{"formula": "Cs1 P1 S1 Se2", "sg": "Immm", "xc": "DFT-r2SCAN", "calculated widest gap near the Fermi level [eV]": 1.629, "calculated gap between filled and empty levels [eV]": 1.629}
{"formula": "InGaF6 (indium gallium fluoride)", "sg": "R-3", "case": "Si_In center, 1 in 4", "xc": "DFT-HSE06", "calculated widest gap near the Fermi level [eV]": 6.385, "calculated gap between filled and empty levels [eV]": 0.000}
{"formula": "AlH3 (aluminum hydride)", "sg": "Cmcm", "case": "v_H^{0} center (site 2 of 4), 72-atom cell", "xc": "TPSSh", "calculated widest gap near the Fermi level [eV]": 1.701, "calculated gap between filled and empty levels [eV]": 1.619, "net spin moment of the cell [μB]": 1, "largest spin moment on one atom [μB]": 0.088, "observed": "undoped AlH3 (R-3c): optical gap 3.72 eV (powder, UV-vis diffuse reflectance absorption edge)"}
{"formula": "Zn3Se2Te", "sg": "P3m1", "case": "Bi substituting for Se (site 1 of 4), 1 in 16", "xc": "DFT-HSE06", "remark": "doubtful: a missing or small moment may come from starting with too little spin, or none", "calculated widest gap near the Fermi level [eV]": 1.254, "net spin moment of the cell [μB]": 0.000, "largest spin moment on one atom [μB]": 0.000}
{"formula": "Cs1 O8 P2 Ta1", "sg": "C2/m", "xc": "DFT-HSE06", "calculated widest gap near the Fermi level [eV]": 5.111, "calculated gap between filled and empty levels [eV]": 5.111}
{"formula": "Rb2CdZn2S4 (rubidium cadmium zinc sulfide)", "sg": "C2/m", "xc": "SG4", "calculated widest gap near the Fermi level [eV]": 1.858, "calculated gap between filled and empty levels [eV]": 1.858}
{"formula": "Ge2 Se1 Te1", "case": "2D sheet", "xc": "SG4", "calculated widest gap near the Fermi level [eV]": 0.504, "calculated gap between filled and empty levels [eV]": 0.504}
{"formula": "VFe4AlSi2", "sg": "R-3m", "xc": "DFT-r2SCAN", "calculated widest gap near the Fermi level [eV]": 0.659, "calculated gap between filled and empty levels [eV]": 0.659}